Task: estimate the r²SCAN result for MgLa6Ga in P4/mmm.
Answer: mean density of states in a window of roughly ±0.2 eV centred on EF 1.257 states/eV per atom

Task: estimate the GW (G0W0@PBE) result for rutile zinc(II) fluoride.
Answer: calculated bandgap 6.86 eV
Experiment gives ZnF2 (P42/mnm) a band gap of 7.0 eV.

Task: estimate the GGA-PBEsol result for α-quartz silicon(IV) oxide in No. 152 (remark: without LO-TO splitting).
Answer: highest optical phonon frequency at Γ 1140 cm-1
In experiments on SiO2 (P3121), the highest zone-centre phonon is 1157 cm⁻¹ (1.5 K, infrared reflectivity fit).

Task: estimate the GGA-PBEsol result for CuCrTiS4 in Ima2.
Answer: volume 16.9 Å^3/atom